Calculated properties

Hf2SnS6 in P-3m1 (no spin) was studied in PBE, where its mean atomic volume equals 27 Å³/atom.
Ta3VO6 in P-1 was studied in PBE, where its mean atomic volume equals 13 Å³/atom.
rhombohedral strontium magnesium bromide SrMg₂Br₆ in R-3, rhombohedral was studied in HSE06+D3, where its calculated smallest valence-to-conduction band separation at the same k-point equals 5.42 eV, its theoretical density equals 3.98 g cm⁻³ and its ΔE vs. competing phases equals 48 meV atom⁻¹.
BeCo2O4 in Fd-3m was studied in r2SCAN, where its ε_∞ equals 6.46, its lowest optical phonon frequency ω_opt(Γ) equals 261 cm^-1 and its highest Γ-point phonon frequency including LO–TO splitting equals 773 cm^-1.
Within r2SCAN, NiWN2 in P63/mmc (no spin) is found to have a mean atomic volume of 9 Å³/atom.
Within RPBE against the same structure, tetragonal Pd₂Ga intermetallic in I4/mmm, tetragonal (compare: structure) is found to have a RPBE energy relative to the lower-energy structure reported for its trial of 70 meV atom⁻¹.
orthorhombic cobalt zinc germanide CoZnGe in Imm2, orthorhombic was studied in r2SCAN, where its theoretical density equals 7.76 g cm⁻³, its crystal binding energy relative to isolated atoms equals 3.41 eV/atom and its electronic DOS g(E_F) equals 0.40 per eV per atom.
Within PBE, PdBi2 in Pa-3 (compare: structure) is found to have an equilibrium volume V_0 (GGA-PBE) of 26.55 Å³/atom and a formation energy (DFT-PBE) of -0.196 eV/atom. As measured, PdBi2 (I4/mmm) has a volume of 24.46 Å³/atom (diffraction).